{"formula": "monoclinic Ga1 N4 Sc1 Y2", "sg": "P2/m, #10", "xc": "r2SCAN0", "calculated band gap [eV]": 2.58}
{"formula": "fcc Ni", "case": "-0.75% uniaxial strain along [110]", "xc": "EAM (force field)", "E_strained − E_unstrained [meV per atom]": 0.429, "axial stress under uniaxial loading (tensile positive) [GPa]": -1.712}
{"formula": "monoclinic Ba2 La1 Nb1 O6", "sg": "C2/m, #12", "case": "-2% biaxial strain in the (001) plane", "xc": "DFT-PBE", "E_strained − E_unstrained [meV per atom]": 7.089, "average in-plane stress (tensile positive) [GPa]": -3.487}
{"formula": "Eu8CoAl3", "sg": "P63mc", "xc": "PBE+U", "calculated E_CBM − E_VBM over the mesh k-points only (may exceed the true E_g, taken as 0 if below 0.1 eV) [eV]": 0.00}
{"formula": "MnNb2O6", "sg": "P42/mnm", "case": "-0.8% uniaxial strain along [110]", "xc": "DFT-PBEsol", "largest local magnetic moment (spin contribution) [μ_B]": 3.807, "E_strained − E_unstrained [meV per atom]": 0.721, "axial stress under uniaxial loading (tensile positive) [GPa]": -2.415}
{"formula": "InGaAl2N4", "sg": "P-42m", "case": "+4.5% shear strain between [110] and [001]", "xc": "DFT-PBEsol", "remark": "without LO-TO splitting", "highest optical phonon frequency at Γ [cm⁻¹]": 669}
{"formula": "trigonal S2 Se4 Sn2 Ti1", "sg": "P3m1, #156", "case": "+2% uniaxial strain along [11-20]", "xc": "CHGNet 0.3.0+D3(BJ) (machine-learned potential)", "E_strained − E_unstrained [meV per atom]": 1.074, "axial stress under uniaxial loading (tensile positive) [GPa]": 0.743}
{"formula": "SrHfO3", "sg": "Imma", "case": "-1% uniaxial strain along [100]", "xc": "GLLB-SC", "calculated band gap [eV]": 7.15, "measured": "unstrained SrHfO3 (cubic perovskite, Pm-3m): band gap = 6.1 eV"}
{"formula": "orthorhombic O1 Sn1", "sg": "Cmce, #64", "case": "started as Cmc21", "xc": "r2SCAN+D3(BJ)", "volume per atom [A^3/atom]": 17.8, "measured": "O1 Sn1 (P4/nmm): volume = 17.48 Å³/atom (diffraction)"}
{"formula": "In2Ga2AsSb3", "sg": "R3m", "xc": "PET-OMAD-S (machine-learned potential)", "volume per atom [A^3/atom]": 30.0}
{"formula": "Ge2SSe", "sg": "R-3m", "xc": "DFT-PBEsol", "volume per atom [A^3/atom]": 20.2}
{"formula": "Ge1 Sb2 Se2 Te2", "case": "atomically thin sheet, +2.25% uniaxial strain along a shortest lattice vector", "xc": "DFT-PBE", "remark": "doubtful: the k-points may have missed a band edge, or a crossing of bands", "calculated band gap [eV]": 0.56}
{"formula": "LuCu6Al6", "sg": "Immm", "xc": "DFT-PBE", "unit-cell edge length a [angstrom]": 5.065, "length of lattice vector b [angstrom]": 8.567, "c-axis lattice parameter [angstrom]": 8.702, "calculated density [g/cc]": 6.315, "mean nearest-neighbour distance [angstrom]": 2.593}
{"formula": "monoclinic Ge1 O7 Sc2 Si1", "sg": "Cm, #8", "case": "+2.4% biaxial strain in the (010) plane, other dimensions held", "xc": "rigid-ion Morse (force field)", "E_strained − E_unstrained [meV per atom]": 14.77, "average in-plane stress (tensile positive) [GPa]": 7.644}
{"formula": "Cr4MnFeB4", "sg": "P4/m", "case": "on the lattice of Mo4MnFeB4", "xc": "DFT-PBEsol", "magnetization M [μ_B/atom]": 0.53}
{"formula": "tetragonal Ni3 V13", "sg": "P4/mmm, #123", "xc": "SCAN", "DOS within ~0.4 eV of E_F [states/eV per atom]": 1.150}
{"formula": "tetragonal Ba2 O6 Ti1 Zr1", "sg": "P4/mmm, #123", "case": "+2% biaxial strain in the (110) plane", "xc": "DFT-PBE", "unit-cell edge length a [angstrom]": 4.170, "c-axis lattice parameter [angstrom]": 8.400, "calculated density [g/cc]": 5.798, "mean nearest-neighbour distance [angstrom]": 2.220, "min. Zr–1NN distance [angstrom]": 2.085, "largest Zr–ligand distance in the first coordination shell [angstrom]": 2.202}
{"formula": "A-type Y2O3", "xc": "DFT-PBE", "E_f [eV atom⁻¹]": -3.51, "measured": "Y2O3 (cubic, Ia-3): formation enthalpy = -455.4 kcal/mol, or -3.95 eV/atom (298 K)"}
{"formula": "tetragonal Al1 La2 O6 Sc1", "sg": "P4/mmm, #123", "xc": "r2SCAN+rVV10", "calculated band gap [eV]": 3.38}
{"formula": "cubic Pb1 Sn1", "sg": "F-43m, #216", "xc": "PET-OMat-S (machine-learned potential)", "remark": "without LO-TO splitting", "highest optical phonon frequency at Γ [cm⁻¹]": 134}
{"formula": "orthorhombic B1 Ni1", "sg": "Cmcm, #63", "case": "-1.5% uniaxial strain along [001]", "xc": "PET-MAD-S 1.6 (machine-learned potential)", "volume per atom [A^3/atom]": 7.8, "measured": "unstrained B1 Ni1 (Cmcm): volume = 8.02 Å³/atom (diffraction)"}
{"formula": "GeBi2SeTe3", "sg": "Imm2", "xc": "DFT-PBE", "volume per atom [A^3/atom]": 34.4}
{"formula": "Al2PAs", "sg": "P3m1", "case": "-2% biaxial strain in the (0001) plane", "xc": "DFT (LDA)", "volume per atom [A^3/atom]": 20.5}
{"formula": "monoclinic As4 Cr1 Hf1", "sg": "Cm, #8", "xc": "PET-OMat-S (machine-learned potential)", "E_f [eV atom⁻¹]": -0.34}